Calculations on Ruddlesden-Popper Ba2SnO4 (space group I4/mmm, #139) ((001) biaxial strain, ε = -1.5%) with rigid-ion Morse (force field) yield a strain-induced change in total energy of 5.235 meV/atom and a mean biaxial stress (tension positive) of -3.549 GPa.

With LAK, we obtain for CaCu3Ru4O12 (space group Im-3) (remark: doubtful: the cell isn't fully relaxed) a DOS near E_F (about ±0.4 eV) of 0.471 states/eV per atom, a near-E_F spin polarization of -11.59 % and a largest local magnetic moment (spin contribution) of 1.346 μ_B.

With PBEsol, we obtain for ordered Ta0.5Nb0.5N (space group Imm2, #44) a crystal density of 11.77 g/cm3 and a mean nearest-neighbour distance of 2.215 Å.

Calculations on ScCu2InO4 (space group P-3m1, #164) ((0001) biaxial strain, ε = -1%) with LDA yield a cell volume per atom of 12.6 Å3/atom.

With PET-OMat-S (machine-learned potential), we obtain for ordered Mo5Ge1.5Si1.5 (space group Fmm2, #42) a cell volume per atom of 14.9 Å3/atom.

With SevenNet-0 (machine-learned potential), we obtain for MgGd2Ge2 (space group P4/mbm, #127) ((100) biaxial strain, ε = +0.5%) a cell volume per atom of 23.3 Å3/atom. When unstrained MgGd2Ge2 (P4/mbm) is measured, the volume is 22.77 Å³/atom (diffraction).

Calculations on Al3N2As (space group P3m1, #156) with PBEsol yield a C33 of 267.1 GPa and a C44 of 22.97 GPa.

With PET-MAD-S 1.6 (machine-learned potential), we obtain for layered LiCoO2 (space group R-3m, #166) ((11-20) biaxial strain, ε = -0.5%) (remark: without LO-TO splitting) a top zone-centre optical mode of 603 cm⁻¹. Experiment gives unstrained LiCoO2 (rhombohedral layered, R-3m) a highest zone-centre phonon of 595 cm⁻¹ (Raman spectroscopy).